DFT results

chalcopyrite copper aluminium disulphide in No. 122, -0.5% biaxial strain in the (001) plane / HSE06 / volume: 18.5 Å³/atom; vs expt.: unstrained CuAlS2 (I-42d): volume 18.57 Å³/atom (diffraction)
TaMnNi₅Rh in No. 47, -1.6% uniaxial strain along [010] / MS1 / net magnetic moment: 0.70 μB/atom
ZrNbV₄ in No. 8 / PBEsol / volume: 15.3 Å³/atom
HgGeS in No. 156 / HSE06 / calculated band gap: 1.05 eV
Ag2CdGeSe3Te in Cm / MACE-MPA-0+D3(BJ) (machine-learned potential) / lowest optical phonon at the zone centre (negative if imaginary): 22.55 cm⁻¹
Bi₂InS₄I in No. 12, +3% biaxial strain in the (001) plane / WC / calculated smallest direct gap: 1.190 eV
CoIrNi2Cu2 in C2/m / r2SCAN (remark: doubtful: it includes the strain energy of another functional's geometry) / formation energy: 0.09 eV/atom
EuCo4P3 in P4/mmm, -1% biaxial strain in the (001) plane / r2SCAN / volume: 13.6 Å³/atom
Ba₂YAgO₄ in No. 123, at 5 GPa / LDA / volume: 18.1 Å³/atom
Co₆Sn₅Al in No. 65, +2.4% biaxial strain in the (010) plane / MACE-MPA-0 (machine-learned potential) / energy relative to the unstrained cell: 6.155 meV/atom / mean in-plane stress, positive in tension: 2.323 GPa
Pd₄CuAu in No. 12 / PET-OMAD-S (machine-learned potential) / formation energy: -0.06 eV/atom
FeCo₂Al₃ in No. 139 / PET-OMat-S (machine-learned potential) / volume: 11.6 Å³/atom
Ti₇Cr₆ in No. 166 / r2SCAN / formation energy: 0.16 eV/atom
PbSiGe₂ in No. 25, +0.75% biaxial strain in the (001) plane / r2SCAN / density of states within about 0.2 eV of the Fermi level: 0.068 states/eV per atom / energy relative to the unstrained cell: 0.889 meV/atom / mean in-plane stress, positive in tension: 0.742 GPa
Ta₂VSnSe₈ in No. 156, -2% uniaxial strain along [11-20] / HSE06 / calculated band gap: 0.00 eV
In2GaAlN4 in P3m1 / PET-OMAD-S (machine-learned potential) / elastic constant C44: 56.18 GPa / Poisson's ratio (Hill average): 0.305 / Vickers hardness (empirical estimate): 10.34 GPa / longitudinal speed of sound in a polycrystal: 6.370 km/s / transverse speed of sound in a polycrystal: 3.372 km/s / elastic Debye temperature: 475.1 K
orthorhombic silicon(IV) selenide, -1.5% biaxial strain in the (001) plane / GLLB-SC / calculated smallest direct gap: 3.419 eV
CoNi2Sn3 in P-3m1 / r²SCAN+rVV10 / volume: 15.3 Å³/atom
laitakarite (Bi₄Se₃), +1% biaxial strain in the (10-10) plane / r²SCAN+D3(BJ) / volume: 31.0 Å³/atom; vs expt.: unstrained Bi4Se3 (R-3m): volume 30.08 Å³/atom (diffraction)
epsilon-tellurium(IV) iodide, +2.25% uniaxial strain along [001] / r²SCAN+D3(BJ) / calculated band gap: 1.82 eV
Co₂PtAl₄ in No. 44 / EAM (force field) (remark: doubtful: it relaxed to a cell whose proportions differ from the given one's by over 8%) / volume: 14.4 Å³/atom
La₆LuGaO in No. 216 / r2SCAN / density of states within about 0.2 eV of the Fermi level: 1.086 states/eV per atom
Y₃Sc₃In₂N₈ in No. 10 / r2SCAN / mean electron effective mass: 0.33 m_e
HfRuBr₆ in No. 162 / r²SCAN+rVV10 (remark: doubtful: two programs disagree under rev-vdW-DF2) / lattice constant a: 6.589 Å
C₆H₈N₂O₄S in No. 11 / r²SCAN+D3(BJ) (remark: doubtful) / mean electron effective mass: 3.11 m_e
Zr₆RuSi₂ in No. 189 / r2SCAN / bulk modulus: 127 GPa
Au₆InSb in No. 25 / HISS+SOC (remark: doubtful: the k-mesh, or the interpolation on it, may be too coarse) / density of states within about 0.2 eV of the Fermi level: 0.240 states/eV per atom
La₂ScAlO₆ in No. 12 / HSE06+BSE / refractive index at 589 nm with excitons: 2.134
Nb3W2Mo4 in P-3m1 / PBEsol (remark: doubtful) / density of states within about 0.2 eV of the Fermi level: 0.523 states/eV per atom
Na₂HgF₆ in No. 225 / LDA / volume: 13.1 Å³/atom
SrCd₅Bi₄ in No. 164 / vdW-DF-cx / density of states within about 0.2 eV of the Fermi level: 0.272 states/eV per atom
TaTiW₂ in No. 123 / PBEsol / density of states within about 0.4 eV of the Fermi level: 1.145 states/eV per atom / energy relative to the Fm-3m order: 13.71 meV/atom